Calculations on PdAu₂ [R3̄m, #166] with SG4 (remark: doubtful: it includes the strain energy of another functional's geometry) yield a formation enthalpy of -0.04 eV per atom.
Calculations on MoB-type WB with optB88-vdW yield a DOS within ~0.2 eV of EF of 0.307 states/eV per atom.
Calculations on neutral V_P (next to 4 La and 2 Y) in LaYP₂ [P4/mmm, #123] (calculated in a cell of 32 atoms) with HSE06 yield a DOS within ~0.4 eV of EF of 0.211 states/eV per atom.
Calculations on the (110) surface of Fe4Pt3Ni [P4/mmm] (7.5 Å film) with PBEsol yield a work function φ of 5.02 eV.
With r2SCAN, we obtain for Ca₂HfPt₄Ga₃ [P4̄m2, #115] an a of 4.150 Å and a c lattice constant of 11.20 Å.
With vdW-DF-cx, we obtain for Hf₂Zr₂Se₄Te₃S [Cm, #8] a mean atomic volume of 26.1 A^3/atom.
With SevenNet-l3i5 (machine-learned potential), we obtain for LaAuZn₂In [I4̄m2, #119] a formation enthalpy of -0.50 eV per atom.
Calculations on Nb₅GaSn₂ [C2/c, #15] with PET-MAD-S 1.6 (machine-learned potential) yield a mean atomic volume of 18.4 A^3/atom. As measured, Nb5GaSn2 (I4/mcm) has a volume of 18.13 Å³/atom (diffraction).
With PET-OMAD-S (machine-learned potential), we obtain for a neutral Si vacancy (7-fold site) in Y3GaSi3 [Imm2] (35-atom cell, from the pure elements) a defect formation enthalpy ΔHf of 1.86 eV.
With r2SCAN, we obtain for the (100) surface plane of V₅Mo [Cmmm, #65] (t_film = 8.5 Å) an average distance from each atom to its closest neighbor of 2.504 Å, a film thickness (nucleus to nucleus) of 6.251 Å and a separation of the closest pair of atoms of 2.478 Å.
Calculations on BaAg₂IrF₈ [P2/m, #10] with r²SCAN+D3(BJ)-ATM yield a DOS within ~0.4 eV of EF of 0.304 states/eV per atom, a spin polarisation in the vicinity of the Fermi level of -55.18 % and a maximum site-projected spin moment of 0.543 μB.
With r²SCAN+rVV10, we obtain for the (110) surface of Mg2ScPd [F-43m] (9.4 Å film) a work function φ of 3.60 eV.
With PBEsol, we obtain for Pt_Co in Ti₃IrCo₂ [P4/mmm, #123] (site fraction 1/8) (remark: doubtful) an a of 2.916 Å, a c lattice constant of 9.584 Å, a ⟨d⟩ from the doped site to its 8 NNs of 2.641 Å and a lattice volume change on a per-atom basis of 1.694 %.
Calculations on the (100) surface of Rh2AgGa2 [P4/mbm] (3.5 Å film) with PBEsol yield a DOS within ~0.2 eV of EF of 0.466 states/eV per atom.
Calculations on the (001) surface plane of In₂Cu₂Sn [C2/c, #15] (t_film = 5.7 Å) with PBEsol yield a surface energy of 0.67 J/m^2.
With PET-OMat-S (machine-learned potential), we obtain for neutral V_S (6-fold site) in BaLaAgS₃ [P2₁/m, #11] (vs. pure elements, 24 atoms/cell) a defect formation enthalpy ΔHf of 3.28 eV.
Calculations on Li_Nb in fergusonite YNbO₄ [C2/c, #15] (site fraction 1/8) with SCAN0 (remark: doubtful) yield a calculated largest energy gap near the Fermi level of 3.921 eV. Experimentally, YNbO4 (C2/c) has an optical gap of 4.4 eV (at an unstated temperature, from Tauc plots of transmittance, on a single crystal).
Calculations on Mg₃ZrCu₄ [R3̄m, #166] with r2SCAN yield a DOS within ~0.4 eV of EF of 0.417 states/eV per atom.
With r2SCAN, we obtain for the (001) surface plane of Y₄CoAg [C2/c, #15] (t_film = 11.6 Å) a work function φ of 2.89 eV.
With LDA, we obtain for a sheet of CaTlTeI [R3m, #160] (2-layer) (remark: doubtful) an ionization potential of 5.97 eV.
Calculations on the (101) surface plane of WMo₄Si₃ [I4/mcm, #140] (t_film = 8.7 Å) with PET-OMat-S (machine-learned potential) yield a surface energy of 2.29 J/m^2.
Calculations on Sb_Bi (site 2 of 2) in Ag₂Bi₂O₂SSe [P4mm, #99] (site fraction 1/8) with r²SCANh yield a calculated largest energy gap near the Fermi level of 1.261 eV and a calculated energy gap between occupied and unoccupied states of 1.261 eV.
Calculations on La₃NPBi [P2₁/m, #11] with PBEsol yield a bulk modulus K of 37 GPa.
With optB88-vdW, we obtain for the (100) surface plane of Ni₂CuAl [I4̄m2, #119] (t_film = 5.3 Å) a DOS within ~0.2 eV of EF of 0.760 states/eV per atom.
With HSE06, we obtain for Sn₄Ge₃ [P1, #1] a DOS within ~0.4 eV of EF of 0.052 states/eV per atom.
Calculations on the (112̄0) surface plane of MgZnSSe [R3m, #160] (t_film = 4.0 Å) with vdW-DF-cx (remark: doubtful: it includes the strain energy of another functional's geometry) yield a surface energy of 0.59 J/m^2.
With r2SCAN, we obtain for the (010) surface plane of PbCuF₄ [C2/m, #12] (t_film = 11.5 Å) a magnetization M of 0.17 Bohr magnetons per atom.
Calculations on the (110) surface plane of HgZnO₂ [I4̄2d, #122] (t_film = 5.3 Å) with vdW-DF3-opt1 yield an electron affinity of 4.95 eV.
Calculations on KNa₂Sb [Fm3̄m, #225] with HSE06 (remark: doubtful: it includes the strain energy of another functional's geometry) yield a formation enthalpy of -0.51 eV per atom.
Calculations on Li₂CaGe [Fm3̄m, #225] with HSE06 yield a calculated Eg (direct) of 0.405 eV.
With r2SCAN, we obtain for N_O (1-fold site) in RbInMo₂O₈ [P3̄m1, #164] (site fraction 1/24) a net magnetic moment of the simulation cell (spin only) of 1 μB and a maximum site-projected spin moment of 0.627 μB.
With HSE06, we obtain for the (112̄0) surface plane of GaAl₃As₂Sb₂ [P3m1, #156] (t_film = 10.4 Å) an average distance from each atom to its closest neighbor of 2.494 Å, a film thickness (nucleus to nucleus) of 9.170 Å and a separation of the closest pair of atoms of 2.403 Å.